Sc₂SbTe (space group P6₃/mmc) / the bands' velocities (r²SCAN, with PBEsol's spin-orbit correction) / plasma energy in r2SCAN 3.18 eV
beta-LiVO(PO₄) / r²SCAN+U / formation energy -2.6 eV/atom
SrMg₂UN₄ (101) surface (space group Fmm2) / r²SCAN / surface energy 0.5 J/m2
Cd₂ZnSe₃ (space group Imm2) / a photodiode's simulation (drift-diffusion, with HSE06's gap and carriers and r²SCAN+rVV10's spectrum) / quantum efficiency at 850 nm 0.00 %
BaSr3Ti4O12 (space group P4/mmm) / HSE06 / electronic permittivity 5.15 / lowest optical vibration at Γ -148 cm⁻¹ / highest vibration at Γ, with the longitudinal shift 790 cm⁻¹
MgB2O4 (space group Pbcn) / HSE06 / computed band gap 7.0 eV
Ruddlesden-Popper Sr2TiO4 (space group I4/mmm) / Boltzmann equation in r²SCAN / share of the lattice thermal conductivity that is tunnelling between modes at 300 K by the Boltzmann equation in r2SCAN 8.23 % / ratio of the best direction's lattice thermal conductivity to the worst's at 300 K by the Boltzmann equation in r2SCAN 1.30 / lattice thermal conductivity in its worst direction at 300 K by the Boltzmann equation in r2SCAN 5.06 W/(m K) / mean width of the phonons, as a share of their frequency, at 300 K by the Boltzmann equation in r2SCAN 3.61 % / mean lattice thermal conductivity in r2SCAN at 300 K 6.07 W/(m K); vs experimental value: Sr2TiO4 (I4/mmm): thermal conductivity 2.9 W/(m K) (film, 200 nm, along c, 295 K, time-domain thermoreflectance)
In₈Sn (101) surface (space group I4/mmm) / r²SCAN / surface energy 0.3 J/m2
V₄AlC₃ MAX phase (10-11) surface / r²SCAN / surface energy 2.4 J/m2
Sc₂TiO₅ (space group Pnma) / DD-r²SCANH / excess of the least direct gap over the band gap by DD-r2SCANH 0.04 eV
NiPdSi₂ (space group P2₁/m) / r²SCAN / product of λ and the phonons' mean square energy in r2SCAN, with any correction for spin-orbit coupling 214 meV² / logarithmic mean energy of the phonons that couple in r2SCAN, with any correction for spin-orbit coupling 20.0 meV
Ta₂NbB₂ (210) surface (space group P4/mbm) / r²SCAN / surface energy 3.5 J/m2
CaIn₂Bi (space group P4mm) / r²SCAN+rVV10 / net magnetic moment 0.0 μB/atom
Zr₅O₂N₅ (20-3) surface (space group C2/m) / r²SCAN / surface energy 1.6 J/m2
Ti₃Rh₂In₃ (11-21) surface (space group P-62m) / r²SCAN / surface energy 1.5 J/m2
HgCd₄Te₅ (space group R3m) / Boltzmann equation in r²SCAN+rVV10 / share of the lattice thermal conductivity that is tunnelling between modes at 300 K by the Boltzmann equation in r2SCAN 7.73 % / ratio of the best direction's lattice thermal conductivity to the worst's at 300 K by the Boltzmann equation in r2SCAN 1.49 / lattice thermal conductivity in its worst direction at 300 K by the Boltzmann equation in r2SCAN 1.03 W/(m K) / mean width of the phonons, as a share of their frequency, at 300 K by the Boltzmann equation in r2SCAN 4.28 % / mean lattice thermal conductivity at 300 K by the Boltzmann equation in r2SCAN 1.36 W/(m K)
LiAgCl4 (space group C2/c), (100) surface / r²SCAN+rVV10 / ionization energy 8.0 eV
Ca3CrS5 (space group P63/mcm) / r²SCAN / width of the clear window above the lowest plasmon 0.00 eV / width of the hyperbolic range of photon energy 1.16 eV / chroma C* 6 / lightness L* 55 / redness a* -4 / yellowness b* -5
KTa₃S₆ (space group P-62m) / r²SCAN / lowest plasma frequency of any direction 0.10 eV / highest plasma frequency of any direction 3.05 eV / plasma frequency along a 3.05 eV / plasma frequency along b 3.05 eV / plasma frequency along c 0.10 eV / root-mean-square Fermi velocity 3.65 10⁵ m/s
Mn3FeGe2 (space group Ibam), (010) surface / r²SCAN / work function 4.1 eV
AgCo4GaSe8 (space group F-43m) / r²SCAN / volume 19 Å³/atom
Ca₂HgCdSe₄ (space group I-42m), temperature: 300 / HSE06 / lattice thermal conductivity in its best direction at 300 K by the Boltzmann equation in HSE06 1.69 W/(m K) / mean lattice thermal conductivity with one isotope of each element at 300 K by the Boltzmann equation in HSE06 1.46 W/(m K) / share of the heat-carrying phonons' scattering that is by four-phonon collisions at 300 K by the Boltzmann equation in HSE06 21.0 % / free path beyond which half of the heat is carried at 300 K by the Boltzmann equation in HSE06 20.3 nm / lattice thermal conductivity along a at 300 K by the Boltzmann equation in HSE06 1.69 W/(m K) / lattice thermal conductivity along b at 300 K by the Boltzmann equation in HSE06 1.69 W/(m K)
ZrNiIr (013) surface (space group Imma), treated as non-magnetic / r²SCAN / work function 4.3 eV
AgZnGaS₃ (space group C222₁), temperature: 300 / r²SCAN / lattice thermal conductivity in its best direction at 300 K by the Boltzmann equation in r2SCAN 2.71 W/(m K) / mean lattice thermal conductivity with one isotope of each element at 300 K by the Boltzmann equation in r2SCAN 2.52 W/(m K) / share of the heat-carrying phonons' scattering that is by four-phonon collisions at 300 K by the Boltzmann equation in r2SCAN 23.0 % / free path beyond which half of the heat is carried at 300 K by the Boltzmann equation in r2SCAN 82.3 nm / lattice thermal conductivity along a at 300 K by the Boltzmann equation in r2SCAN 2.71 W/(m K) / lattice thermal conductivity along b at 300 K by the Boltzmann equation in r2SCAN 2.15 W/(m K)